DFT results

compound  symmetry  system  method  remark  result  observed
magnesium iodide  Fm3̄m  -  r²SCAN+rVV10  -  density ρ 4.44 g/cm³; atomisation energy per atom 2.31 eV atom⁻¹  MgI2 (P-3m1): density 4.43 g/cm³ (observed density), cohesive energy 174.3 kcal/mol (298 K)
cobalt oxyhydroxide  Pna2₁  spin-paired calculation  r²SCAN+rVV10  -  atomic volume 6.8 Å³ per atom  CoO(OH) (P63/mmc): volume 7.77 Å³/atom (diffraction)
Ag₃Au₅S₄  P1  -  r²SCAN+rVV10  -  density ρ 9.65 g/cm³; energy relative to competing phases 30 meV/atom; atomisation energy per atom 3.48 eV atom⁻¹  -
Tl₃GeTe₃  R3̄  -  hybrid DFT (HSE06)  -  theoretical band-gap energy 1.01 eV  -
cubic Ba₂BiTaO₆  Fm3̄m  -  DFT (r2SCAN)  -  theoretical band-gap energy 3.00 eV  Ba2BiTaO6 (R-3): band gap 3.2 eV (film, 40 nm, optical absorption)
PdPtI₄  P4₂/m  -  hybrid DFT (HSE06)  -  theoretical smallest direct gap 1.53 eV  -
ZnMnF5  P-1  -  DFT (r2SCAN)  -  ΔH_f -2.67 eV atom⁻¹  -
MnPO4  Cmcm  -  DFT-PBE  -  largest local moment 3.18 μB; magnetization 0.69 T; spin polarization ratio at the Fermi energy (absolute value) 100 %; min(E_non-FM) − E_FM 7 meV per magnetic atom  -
Al(CN2)(NH2)  I212121  -  DFT-PBE  -  atomic volume 16.3 Å³ per atom  -
Bi₃O₂Cl₂F₃  P1̄  (100) slab  r²SCAN+rVV10  -  surface energy σ 0.33 J/m²  -
Rb₂LiVO₄  Cmc2₁  -  DFT (r2SCAN)  -  density ρ 3.61 g/cm³; energy relative to competing phases -21 meV/atom; atomisation energy per atom 4.83 eV atom⁻¹  -
LiAg₃HfSe₄  P4̄3m  -  r²SCAN+rVV10  -  ΔH_f -0.74 eV atom⁻¹  -
LaBeSiSb  P4/nmm  -  r²SCAN+rVV10  -  magnetization M 0.00 μB/atom  -
RbMgP  P4/nmm  -  DFT-PBE  -  atomic volume 27.4 Å³ per atom  -
LiPbCu₂F₇  Cc  -  a study of an altermagnet's splitting in HSE06 (with r²SCAN's k-mesh correction)  from a coarse k-mesh  average altermagnetic splitting ⟨ΔE⟩ from HSE06 0.038 eV  -
thallium monosulfide  Immm  -  r²SCAN+rVV10  -  magnetization M 0.00 μB/atom  -
LaMnNi4  F-43m  -  DFT (r2SCAN)  -  ΔH_f -0.20 eV atom⁻¹  LaMnNi4 (P6/mmm): formation enthalpy -32 kcal/mol (298 K, aluminum solution calorimetry)
CsCu₃Te₂  P3̄m1  -  r²SCAN+rVV10  -  atomic volume 33.0 Å³ per atom  -
Ca₂TiTcO₆  P2₁/c  -  hybrid DFT (HSE06)  -  atomic volume 11.3 Å³ per atom  -
Cs₃InH₆  Fm3̄m  -  DFT (r2SCAN)  -  density ρ 3.95 g/cm³; atomisation energy per atom 2.02 eV atom⁻¹  -
AgCaCrF₆  P3̄1c  -  r²SCAN+U  -  density ρ 4.13 g/cm³; energy relative to competing phases 39 meV/atom  -
Li₈Sb₂O₉  P1̄  -  a learned potential, on a structure that the potential relaxed and DFT didn't  -  equilibrium volume V_0 from ML force field relaxation only (no DFT relaxation) 9.55 Å³ per atom; MLIP formation energy (MLIP-relaxed structure, no DFT relaxation) -2.120 eV atom⁻¹; machine-learned force field energy above the hull of competing phases (MLFF-optimised geometry, not optimised by DFT) 14 meV/atom  -
Co₂MnFe₂TiO₈  C2/m  -  r²SCAN+U  -  ΔH_f -1.95 eV atom⁻¹  -
S₅O₄  I4̄  -  rev-vdW-DF2  -  ΔH_f -0.57 eV atom⁻¹  -
Th₂Ga  I4/mcm  -  DFT (r2SCAN)  -  ΔH_f -0.41 eV atom⁻¹  -
Na4Cu2S3  C2/m  -  DFT (r2SCAN)  -  ΔH_f -0.91 eV atom⁻¹  -
Rb2NiP2  Cmcm  -  mBJ  -  theoretical mBJ band gap indirectness (E_dir − E_g) 0.11 eV  -
CsKNi2F6  P4/mmm  -  r²SCAN+U  -  theoretical band-gap energy 4.89 eV  -
K₂NaRhH₆  Fm3̄m  -  DFT (r2SCAN)  -  atomic volume 12.9 Å³ per atom  -
LuPdTl  P6̄2m  -  DFT-PBE  -  theoretical band-gap energy 0.00 eV  -
Sr2HfZrO6  I4/m  -  DFT-PBE  -  ΔH_f -3.30 eV atom⁻¹  -
MnCrF7  Imma  -  r²SCAN+U  -  density ρ 3.43 g/cm³  -